PBEsol run on chalcopyrite ZnSiP2 [I-42d] finished: volume = 18.7 A^3/atom
r2SCAN run on Ni5Pt [P-6m2, #187], (0001) biaxial strain, ε_∥ = +1.5%, ε_⊥ = 0 finished: magnetic moment per atom = 0.69 Bohr magnetons per atom
r2SCAN run on ordered SrLaAgSe1.5S1.5 [Cm, #8] finished: direction-averaged optical dielectric constant = 6.253, directionally averaged long-wavelength refractive index = 2.501
PBEsol run on CsORb5Te2 [Cm, #8] finished: theoretical E_g = 1.51 eV
MACE-MPA-0 (machine-learned potential) run on scheelite-type CaMoO4 [I41/a, #88], (110) biaxial strain, ε_∥ = +1%, ε_⊥ = 0 (remark: without LO-TO splitting) finished: maximum zone-center phonon frequency (no LO-TO splitting) = 833 1/cm; vs observed: unstrained CaMoO4 (I41/a): highest zone-centre phonon = 877 cm⁻¹ (Raman spectroscopy)
PBEsol run on ordered Ga0.25Al0.75Sb0.25As0.75 [R3m, #160], -2.4% [1-100] uniaxial strain (remark: without LO-TO splitting) finished: maximum zone-center phonon frequency (no LO-TO splitting) = 364 1/cm
HSE06 run on normal spinel In2MgO4 finished: theoretical E_g = 3.55 eV
PET-OMat-S+D3(BJ) (machine-learned potential) run on InS3Y [Cm, #8] finished: ω_max(Γ) of the simulation cell = 368.0 1/cm
r2SCAN run on MgCu4Zn2Ga [P4/mmm] finished: electronic DOS in a window of about ±0.2 eV centered on the Fermi energy = 0.209 states/eV per atom
PBEsol run on MoNiRu2 [P-6m2, #187] finished: C13 = 191.7 GPa, C33 = 495.8 GPa, C44 = 113.5 GPa, orientationally averaged unscreened plasma frequency = 5.995 eV, intraband plasma energy for polarisation parallel to the basal plane = 6.252 eV, ħω_p,c = 5.446 eV
PET-OMat-S (machine-learned potential) run on MgRh5 [R32], +2.4% biaxial strain in the (0001) plane, other dimensions held finished: ΔE vs. the undeformed cell = 21.84 meV per atom, mean in-plane normal stress in the tension-positive convention = 9.244 GPa
HSE06 run on ordered Mg0.5Hg0.5Se [P-4m2, #115] finished: volume = 27.9 A^3/atom
HSE06+D3 run on Cl4Ir4O3S [P3m1, #156] finished: ω_max(Γ) of the simulation cell = 548.1 1/cm
GFN1-xTB (tight binding) run on B3N2P [I-4m2, #119], +3% [100] uniaxial strain finished: ΔE vs. the undeformed cell = 11.78 meV per atom, stress along the uniaxial loading direction (positive for tension) = 15.69 GPa
r2SCAN run on CuYCl4 [I-4] (remark: without LO-TO splitting) finished: maximum zone-center phonon frequency (no LO-TO splitting) = 301 1/cm
PBEsol run on orthorhombic perovskite GeMgO3 finished: bulk modulus B = 200 GPa; vs observed: bulk modulus = 229 GPa (perovskite)
PET-OMat-S (machine-learned potential) run on Ga7P4N3 [R3m] finished: volume = 16.8 A^3/atom
PBEsol run on Ag2AuRbS2 [C2/m, #12] finished: volume = 27.5 A^3/atom
PBEsol run on N4ScY5 [C2/m, #12] finished: volume = 17.2 A^3/atom
HSE06 run on Ag2SbTi [P4/mmm, #123], at the lattice parameters of TiCu2Sb finished: electronic DOS in a window of about ±0.2 eV centered on the Fermi energy = 0.341 states/eV per atom, average v_F = 5.846 10⁵ m/s
r2SCAN+D3(BJ) run on Br4Cl2Cs3Rb3 [C2, #5] finished: volume = 42.1 A^3/atom
r2SCAN run on BiCa4ITe2 [I4/mmm, #139] (remark: without LO-TO splitting) finished: maximum zone-center phonon frequency (no LO-TO splitting) = 176 1/cm
r2SCAN0 run on O9Sc5Y [P31m, #157] finished: theoretical E_g^dir = 6.356 eV
HSE06+D3 run on GaInS3 [Cmc21, #36], -1.5% biaxial strain parallel to (010) (remark: doubtful: the cell isn't fully relaxed) finished: lowest optical phonon frequency at Γ (imaginary shown as negative) = 36.87 1/cm